Simulation summary

NbRu2Ni (space group P4/mmm) / r²SCAN / lattice constant a: 3.836 Å / lattice constant c: 3.721 Å / density: 10.73 g/cm³ / mean distance to the nearest neighbour: 2.672 Å
rock-salt barium monoxide / HSE / lattice constant a: 5.531 Å / density: 6.018 g/cm³ / mean distance to the nearest neighbour: 2.766 Å / shortest distance from O to its first shell of neighbours: 2.766 Å / longest distance from O to its first shell of neighbours: 2.766 Å; vs lab value: a = 5.523 Å (face-centred cubic), density 5.992 g/cm³ (rock salt, 298 K, X-ray density)
Sc3InN4 (space group Pmmn) / GGA-PBEsol / lattice constant a: 3.201 Å / lattice constant b: 4.511 Å / lattice constant c: 12.74 Å / density: 5.518 g/cm³ / mean distance to the nearest neighbour: 2.228 Å
LuCoC2 (space group Amm2, No. 38) / r²SCAN / lattice constant a: 3.435 Å / lattice constant b: 4.443 Å / lattice constant c: 5.910 Å / density: 9.498 g/cm³ / mean distance to the nearest neighbour: 1.806 Å / shortest distance from C to its first shell of neighbours: 1.376 Å; vs lab value: a = 3.421, b = 4.488, c = 5.989 Å (295 K, powder X-ray diffraction, on the paper's own axes)